Simulation summary

[DFT (r2SCAN)] hexagonal YFeO3 [P63/mmc]: atomic volume = 12.5 Å3/atom; vs measured: YFeO3 (Pnma): volume 11.19 Å³/atom (diffraction)
[DFT (r2SCAN)] tetragonal Cu3SiO4 [I-42m]: atomic volume = 11.0 Å3/atom
[DFT (r2SCAN)] hexagonal Th2NiP2 [P63/mmc]: atomic volume = 20.9 Å3/atom
[r2SCAN+U] PdCr2O6 [Pnnm]: atomic volume = 10.3 Å3/atom
[DFT (r2SCAN)] monoclinic Tb2Dy3S6 [C2/m]: atomic volume = 22.8 Å3/atom
[DFT (r2SCAN)] cubic In24Sn5 [I-43m]: atomic volume = 26.9 Å3/atom
[DFT (r2SCAN)] antiperovskite Mn3PdN [Pm-3m]: atomic volume = 12.6 Å3/atom; vs measured: volume 12.60 Å³/atom (diffraction)
[DFT (r2SCAN)] Fe3Ir [P-6m2]: atomic volume = 12.9 Å3/atom
[DFT (r2SCAN)] half-Heusler ScPdSb [F-43m]: atomic volume = 21.2 Å3/atom
[DFT (r2SCAN)] cubic CdO [Fm-3m]: atomic volume = 13.0 Å3/atom; vs measured: volume 12.95 Å³/atom (diffraction)
[DFT (r2SCAN)] MnAl6 [Cmcm]: atomic volume = 15.2 Å3/atom
[r2SCAN+rVV10] monoclinic Cd3Te2Se [Cc]: atomic volume = 32.4 Å3/atom